r2SCAN+rVV10 gives Bi$_{2}$MgTe$_{4}$ in #12 a volume per atom of 33.5 Å³ per atom. DFT-r2SCAN gives Cs$_{2}$NiO$_{4}$ in #62 a volume per atom of 20.7 Å³ per atom. r2SCAN+rVV10 gives ordered ZrTe$_{0.25}$Se$_{1.75}$ in #156 a volume per atom of 26.5 Å³ per atom. DFT-r2SCAN gives BaZnIn6 in P4/mmm a volume per atom of 27.7 Å³ per atom. DFT-r2SCAN gives KEuF$_{4}$ in #62 a volume per atom of 14.5 Å³ per atom. DFT-HSE06 gives Li$_{4}$(BH$_{4}$)(NH$_{2}$)$_{3}$ in #199 a volume per atom of 8.2 Å³ per atom. In experiments on it, the volume is 8.46 Å³/atom (293 K, diffraction). r2SCAN+rVV10 gives Pb7LaGdTh7Cl48 in P1 a volume per atom of 31.0 Å³ per atom. DFT-r2SCAN predicts that Al$_{2}$TeO$_{6}$ in #62 has a volume per atom of 10.5 Å³ per atom. rev-vdW-DF2 gives YBiSeS$_{2}$ in #160 a volume per atom of 26.3 Å³ per atom. DFT-r2SCAN gives Hf$_{2}$B$_{2}$O$_{7}$ in #2 a volume per atom of 9.1 Å³ per atom. r2SCAN+rVV10 gives BaCuSi in #198 a volume per atom of 23.8 Å³ per atom. DFT-r2SCAN gives Ni$_{9}$Cu$_{3}$Ge$_{4}$Si$_{2}$ in #189 a volume per atom of 11.6 Å³ per atom. DFT-r2SCAN gives defect chalcopyrite HgGa$_{2}$S$_{4}$ a volume per atom of 22.9 Å³ per atom. As measured, it has a volume of 22.21 Å³/atom (diffraction). DFT-PBEsol gives Os$_{2}$BeSi$_{2}$ in #139 a volume per atom of 12.1 Å³ per atom. r2SCAN+rVV10 gives Nb$_{2}$PdS$_{6}$ in #12 a volume per atom of 20.1 Å³ per atom. r2SCAN+rVV10 predicts that InGa$_{3}$Se$_{5}$ in #156 has a volume per atom of 25.1 Å³ per atom. DFT-r2SCAN predicts that MnNi$_{3}$Pt$_{4}$ in #139 has a volume per atom of 13.5 Å³ per atom. r2SCAN+U gives In$_{2}$V$_{2}$O$_{7}$ in #227 a volume per atom of 10.8 Å³ per atom. r2SCAN+U+rVV10 gives Cu$_{5}$O$_{5}$N in #2 a volume per atom of 10.8 Å³ per atom. DFT-r2SCAN predicts that Sc$_{9}$Tl$_{2}$B$_{16}$ in #187 has a volume per atom of 11.6 Å³ per atom. HSEsol gives Cs$_{17}$Pr$_{18}$CuS$_{36}$ in #156 a volume per atom of 30.7 Å³ per atom. r2SCAN+rVV10 gives Rb$_{2}$PtP$_{2}$ in #63 a volume per atom of 28.1 Å³ per atom. r2SCAN+rVV10 gives CsLaTe$_{2}$ in #59 a volume per atom of 42.6 Å³ per atom. DFT-r2SCAN gives CsCe$_{12}$O$_{24}$ in #10 a volume per atom of 15.3 Å³ per atom.